Calculated properties

Calculations on bismuth vanadium tetraoxide (space group Cmcm, No. 63) with DFT (PBE) yield a mean atomic volume of 16.7 Å^3/atom. Experimentally, BiVO4 (Pbcn) has a volume of 13.51 Å³/atom (diffraction).

With r²SCAN+rVV10, we obtain for CsHfO2F (space group Pmma, No. 51) a mean atomic volume of 15.5 Å^3/atom.

Calculations on Li2LuYO4 (space group I-4m2, No. 119) with DFT (r2SCAN) yield a mean atomic volume of 12.3 Å^3/atom.

With r²SCAN+rVV10, we obtain for TlBiPo2 (space group Fd-3m, No. 227) a mean atomic volume of 36.4 Å^3/atom.

Calculations on VRe2C2 (space group Cmcm, No. 63) with DFT (r2SCAN) yield a mean atomic volume of 10.6 Å^3/atom.

Calculations on Ba3BiMnF5 (space group P4/nmm, No. 129) with r²SCAN+U yield a mean atomic volume of 22.3 Å^3/atom.

With DFT (r2SCAN), we obtain for NaRhIn2 (space group Cmcm, No. 63) a mean atomic volume of 21.5 Å^3/atom.

With r²SCAN+D4, we obtain for (H3O)Cl3 (space group Cm, No. 8) a mean atomic volume of 16.6 Å^3/atom.

Calculations on Li6Mn5O12 (space group C2) with r²SCAN+U yield a mean atomic volume of 9.0 Å^3/atom.

Calculations on Cs2SrTa2O7 (space group I4/mmm, No. 139) with r²SCAN+rVV10 yield a mean atomic volume of 15.9 Å^3/atom.

With DFT (r2SCAN), we obtain for CoCu2 (space group P-3m1, No. 164) a mean atomic volume of 11.2 Å^3/atom.

Calculations on Ra3As2S8 (space group C2/c, No. 15) with r²SCAN+rVV10 yield a mean atomic volume of 28.1 Å^3/atom.

Calculations on PdSeO3 (space group C2/m) with HSE06+D3 yield a mean atomic volume of 14.6 Å^3/atom. When PdSeO3 (P21/m) is measured, the volume is 15.14 Å³/atom (193 K, diffraction).

With DFT (r2SCAN), we obtain for MoBe22 (space group Fd-3m, No. 227) a mean atomic volume of 8.4 Å^3/atom.

With DFT (PBE), we obtain for Ag2TeO3 (space group P-3) a mean atomic volume of 16.5 Å^3/atom. Experiment gives Ag2TeO3 (P21/c) a volume of 15.13 Å³/atom (diffraction).

With r²SCAN+U, we obtain for LaScF6 (space group Fm-3m) a mean atomic volume of 20.6 Å^3/atom.